First-principles data

Formula & Symmetry & Case & Method & Remark & Result & experiment \\
\hline
linnaeite (tricobalt tetrasulfide) & - & - & r²SCAN0 & - & formation energy per atom -0.7 eV/atom & formation enthalpy = -360 kJ/mol (298 K, thermochemical tables) \\
germanium (Ge) & - & - & HSE & - & cell volume per atom 23 Å3/atom & volume = 22.64 Å³/atom (298 K, diffraction) \\
rock-salt ytterbium monoselenide & - & - & optB86b-vdW & - & modulus of elasticity in shear (isotropic) 42.5 GPa; tensile modulus (isotropic) 102 GPa; aggregate Poisson's ratio 0.205; elastic constant C$_{11}$ 154 GPa; elastic constant C$_{12}$ 9.8 GPa; elastic constant C$_{13}$ 9.8 GPa & - \\
orthorhombic Pd-Al compound Pd$_{2}$Al & Pnma & - & rVV10 & - & cell volume per atom 15 Å3/atom & - \\
B1 lead sulfide & - & - & PBE0 & without LO-TO splitting & highest Γ-point phonon frequency 29 cm-1 & highest zone-centre phonon = 65.04 cm⁻¹ (300 K, zone-centre TO phonon) \\
chalcopyrite CdGeP2 & I-42d & on the r2SCAN structure & r²SCAN0 & - & calculated minimum vertical gap between the valence and conduction bands 2.52 eV & band gap = 1.72 eV (chalcopyrite, 300 K, direct, undoped) \\
tetragonal hafnium germanate (HfGeO$_{4}$) & I4$_{1}$/a & - & optB86b-vdW & - & modulus of elasticity in shear (isotropic) 97.7 GPa; tensile modulus (isotropic) 257 GPa; aggregate Poisson's ratio 0.313; elastic constant C$_{11}$ 421 GPa; elastic constant C$_{12}$ 174 GPa; elastic constant C$_{13}$ 139 GPa & - \\
1T-VSe2 & P-3m1 & - & revTPSS & without LO-TO splitting & highest Γ-point phonon frequency 346 cm-1 & - \\
Bi2O2Se & I4/mmm & on the r2SCAN structure & r²SCAN with independent particles and r²SCAN's gap & - & high-frequency dielectric constant ε$_{∞}$ 10.9 & electronic permittivity = 13.3 (single crystal, in the basal plane, infrared reflectivity fit) \\
columbite-(Mn) (manganese niobate) & - & - & r²SCAN0 & - & cell volume per atom 12 Å3/atom & volume = 11.73 Å³/atom (diffraction) \\
wurtzite cadmium sulfide & - & - & HSE06+D3 & - & cell volume per atom 25 Å3/atom & volume = 25.12 Å³/atom (diffraction) \\
cubic calcium hexaboride (CaB$_{6}$) & Pm$\bar{3}$m & - & BEEF-vdW & - & length of lattice vector a 4.152 Å & a = 4.152 Å \\
chalcopyrite silver gallium selenide & - & using the r²SCAN-relaxed structure & r²SCAN with independent particles and HSE06's gap & at long wavelengths & n 2.68; optical birefringence 0.0383 & refractive index = 2.57 (chalcopyrite), size of the birefringence = 0.033 (single crystal, negative (ne < no)) \\
zinc-blende gallium nitride & - & - & PBE0 & - & long-wavelength transverse optical (TO) phonon frequency 551 cm-1 & zone-centre TO phonon = 555 cm⁻¹ (zincblende, 298 K, Raman) \\
EuCd2P2 & P-3m1 & - & rev-vdW-DF2 & - & length of lattice vector a 4.331 Å; cell parameter along the c axis 6.996 Å & a = 4.324, c = 7.179 Å (powder X-ray diffraction) \\
α-bismuth tantalate & - & - & revPBE & - & high-frequency dielectric constant ε$_{∞}$ 5.61 & - \\
chiolite (Al$_{3}$Na$_{5}$F$_{14}$) & - & - & BEEF-vdW & - & length of lattice vector a 7.161 Å; cell parameter along the c axis 10.622 Å & a = 7, c = 10.39 Å (chiolite, powder, 298 K, X-ray diffraction) \\
cubic perovskite rubidium calcium fluoride & - & - & r²SCAN & - & incompressibility 55 GPa & bulk modulus = 50.33 GPa (perovskite, 298 K, adiabatic, ultrasonic pulse) \\
Pb3BiV3O12 & Cc & - & BLYP & - & formation energy per atom -2.1 eV/atom & - \\
Ruddlesden-Popper Sr2TiO4 & I4/mmm & - & GGA-PBEsol & - & cell parameter along the c axis 12.496 Å & a = 3.886, c = 12.597 Å (K2NiF4 type) \\
zinc-blende ZnS & - & - & RPBE & - & long-wavelength transverse optical (TO) phonon frequency 246 cm-1 & zone-centre TO phonon = 282 cm⁻¹ (zincblende) \\
D022 Pt$_{3}$V & - & - & revPBE & in its own antiferromagnetic order & magnetization M 0.0 μB/atom & saturation moment per atom = 0.025 μB (4.2 K, high-field magnetization to 150 kOe) \\
spinel zinc cobaltite & - & - & MS2 & - & length of lattice vector a 8.068 Å & a = 8.11 Å (spinel structure) \\
monoclinic thallium copper niobium selenide (Tl$_{3}$CuNb$_{2}$Se$_{12}$) & P2$_{1}$/c & - & HSE06+D3 & D3 may have made this false & formation energy per atom -0.5 eV/atom & - \\